Calculated properties

When a neutral Se-on-Te antisite (site 3 of 3) in a sheet of BiSb3Se3Te3 (20-atom cell) is calculated with PBEsol+D3(BJ) (remark: doubtful), the ionization energy is 5.12 eV.
When Be (P63/mmc) is calculated with PBE, the volume is 8.0 Å³/atom. Experiment gives Be (P63/mmc) a volume of 8.11 Å³/atom (diffraction).
We ran GFN1-xTB (tight binding) on In on the W site (site 2 of 2) in NbW2MoSe8 (P3m1) (1 in 8) (remark: doubtful: it relaxed to a cell whose proportions differ from the given one's by over 8%) and found that its density of states within about 0.4 eV of the Fermi level is 0.456 states/eV per atom.
We ran PBE+D3(BJ) on Sb2Te3 (Pnma) (remark: doubtful) and found that its hole mass (harmonic mean over directions) is 1.282 m_e. Experiment gives Sb2Te3 (trigonal, R-3m) a hole mass of 0.34 m_e (density-of-states).
We ran PBEsol on Sr2ZrTiO6 (P4/m) and found that its transverse speed of sound in a polycrystal is 4.389 km/s and its elastic Debye temperature is 619.3 K.
When neutral H in an interstitial position in In6P5As (C222) (24-atom cell) is calculated with r2SCAN, the calculated widest gap near the Fermi level is 0.870 eV and the calculated gap between filled and empty levels is 0.000 eV.
We ran PET-OMat-S (machine-learned potential) on WMoGeSi3 (Amm2) and found that its bulk modulus is 196 GPa.
When a sheet of InGaS2 (P63mc) (3 layers) is calculated with r²SCAN+D3(BJ), the cleavage energy is 0.28 J/m2.
We ran PBEsol on the (11-20) surface of LiMg7 (P-6m2) (6.3 Å film) (remark: doubtful) and found that its density of states within about 0.2 eV of the Fermi level is 0.499 states/eV per atom.
When YAlO3 (R-3c) is calculated with RPBE, the formation energy is -3.06 eV/atom. Measurements on YAlO3 (perovskite, Pnma) find a formation enthalpy of -1813.4 kJ/mol (298 K).
When Hf on the Te site in vacancy-ordered double perovskite Cs2TeI6 (1 in 4) is calculated with r2SCAN, the lattice constant a is 11.87 Å, the mean distance from the doped site to its 6 nearest neighbours is 2.850 Å and the change in volume per atom is -0.569 %.
When the (010) surface of Sn2Sb2SeTe4 (Cm) (12.2 Å film) is calculated with HSE06, the electron affinity is 3.97 eV.
We ran LAK on CrMo3C2N2 (P-3m1) (remark: doubtful) and found that its density of states within about 0.4 eV of the Fermi level is 0.374 states/eV per atom.
When Al on the Ge site in GeSi2N4 (I-42d) (1 in 4) is calculated with PBE, the lattice constant a is 6.584 Å, the lattice constant c is 6.685 Å, the mean distance from the doped site to its 4 nearest neighbours is 1.878 Å and the change in volume per atom is 0.088 %.
We ran PBEsol on YSc4AlInN7 (Cm) and found that its formation energy is -1.55 eV/atom.
We ran MACE-MPA-0 (machine-learned potential) on a neutral Mo-on-W antisite in WMo3N4 (P-3m1) (32-atom cell, from the pure elements) and found that its formation energy is -0.17 eV.